| formula | symmetry | case | method | remark | result | measured |
|---|---|---|---|---|---|---|
| 6 nm Ga17In19N36 film with Be–O defect complexes | - | - | VASP (HSE06 on PBE+U geometries) | - | level position in the gap, Et − E_VBM 0.1730 eV | - |
| Th4CuAl7 | Fmm2 | - | r2SCAN | - | formation energy from the elements -0.46 eV per atom | - |
| Pd2ZrAl | P63/mmc | (0001) surface | r2SCAN | - | surface energy per unit area 1.80 J m-2 | - |
| KTl2InCl4 | I4/mmm | - | HSE06 | - | calculated energy gap 1.99 eV | - |
| Li3Pd2H3 | I4/mmm | (001) surface | r2SCAN | - | surface energy per unit area 0.34 J m-2 | - |
| Li2Ce4N4Se3 (0001) | R3m | - | r2SCAN+rVV10 | - | surface energy per unit area 0.35 J m-2 | - |
| Sc2Rh3Bi | P4/mmm | - | r2SCAN+rVV10 | - | average volume per atom 17.4 Å^3/atom | - |
| BN | P63/mmc | - | HSE06+D3 | - | calculated energy gap 4.86 eV | band gap = 6.1 eV (h-BN) |
| TiN: the TiN(001) surface with 1 N and 4 O added, structure 0e962f | - | - | Our DFT code (PBEsol) | - | E − E_initial -7.14 eV | - |
| PuAl4 | Imma | interstitial H | r2SCAN | - | binding energy for single-H insertion 0.04 eV; change in cell volume induced by one extra hydrogen atom 2.2 Å³; net cell magnetic moment change ΔM for one added H atom 0.12 μB | - |
| As4TeSe5 | P21 | interstitial H | r2SCAN+rVV10, against HSE06's band edges | - | donor energy level below the bottom of the conduction band 0.94 eV; interstitial hydrogen acceptor energy EA − EV 0.92 eV; trap depth of the deepest defect level, relative to the nearest band edge 0.92 eV | - |
| LiBiCr2O8 | C2 | - | r2SCAN+rVV10 | - | magnetic moment 0.00 Bohr magnetons per atom | - |
| ordered In0.25Ga0.75N | P63mc | - | r2SCAN | - | calculated density 6.39 g/cm3; formation energy with respect to competing phases 29 meV/atom; cohesive energy (E_coh) 4.24 eV per atom | - |
| Cs2PdCd6 | P-3m1 | - | r2SCAN | - | calculated density 5.36 g/cm3; formation energy with respect to competing phases 64 meV/atom; cohesive energy (E_coh) 1.43 eV per atom; N(EF) 0.58 per eV per atom | - |
| SrAl2O(BO3)2 | R-3c | - | r2SCAN | - | calculated density 2.73 g/cm3; formation energy with respect to competing phases 21 meV/atom; cohesive energy (E_coh) 6.50 eV per atom | - |
| Ca3(CN2)S2 | P63/mmc | - | r2SCAN | - | formation energy from the elements -1.72 eV per atom | - |
| Sc2O2S (01-11) | P-3m1 | - | r2SCAN+rVV10 | - | surface energy per unit area 0.97 J m-2 | - |
| TiAs2O7 | C2 | - | r2SCAN | - | calculated density 4.06 g/cm3; formation energy with respect to competing phases 6 meV/atom; cohesive energy (E_coh) 4.92 eV per atom | - |
| MoS2: monolayer MoS2 with 2 C and 1 O added, and 2 S removed, structure b9b955 | - | - | Our DFT code (PBEsol) | - | E − E_initial 1.67 eV | - |
| EuCd2As2 | P-3m1 | - | r2SCAN+rVV10 | - | calculated energy gap 0.00 eV | - |
| Mg2PtO4 | Imma | - | r2SCAN | - | formation energy from the elements -2.00 eV per atom | - |
| CsBeScTe3 | Cmcm | - | r2SCAN | - | calculated density 4.74 g/cm3; formation energy with respect to competing phases -18 meV/atom; cohesive energy (E_coh) 3.71 eV per atom | - |
| K2PdF4 | I4/mmm | - | HSE06 | - | calculated smallest direct gap 4.51 eV | - |
| NeAs4XeO6 (010) | Cm | - | r2SCAN+rVV10 | - | ionisation energy I at the semilocal level 6.36 eV; depth of the conduction band minimum below the vacuum level in semilocal DFT 1.70 eV | - |
| CaWO4 | I41/a | - | r2SCAN | - | average volume per atom 13.0 Å^3/atom | volume = 13.03 Å³/atom (diffraction) |
| ZnTe, doped with 10^17 cm⁻³ As and 10^17.4 cm⁻³ O, grown at 1000 °C with anion share 0.2 | - | - | Our DFT code (r2SCAN) | in holes, at the solubility limit | log10 of the doping limit per cubic centimeter 20.50 | - |
| AgAl5S8 | P4332 | - | r2SCAN+rVV10 | - | magnetic moment 0.00 Bohr magnetons per atom | - |
| SnS, doped with 10^20 cm⁻³ Na, grown at 700 °C with anion share 1 | - | - | Our DFT code (r2SCAN) | - | log₁₀(p/cm⁻³) 20.45; log10 of the compensating charge concentration in cm⁻³ 15.64; chemical potential excess over saturation -0.263 eV | - |
| ZnGaAsI | P63/mmc | - | HSE06+D3 | - | magnetic moment 0.00 Bohr magnetons per atom | - |
| H3C–Si–O–Si–OH dimer under −2% strain | - | - | PBE | - | energy cost of strain and steric crowding 0.23 eV per dimer; electron removal energy 3.96 eV | - |
| anion-first AlGaAs2-on-GaAs heterojunction at a strain of −0.4% | - | - | HSE06 with PBE spin-orbit shift and PBE potential alignment | positive if it keeps its carrier in the second material | VBO 0.260 eV; conduction-band offset ΔEc 0.212 eV | - |
| WO2I2 | I4/mmm | - | vdW-DF-cx | - | formation energy from the elements -1.27 eV per atom | - |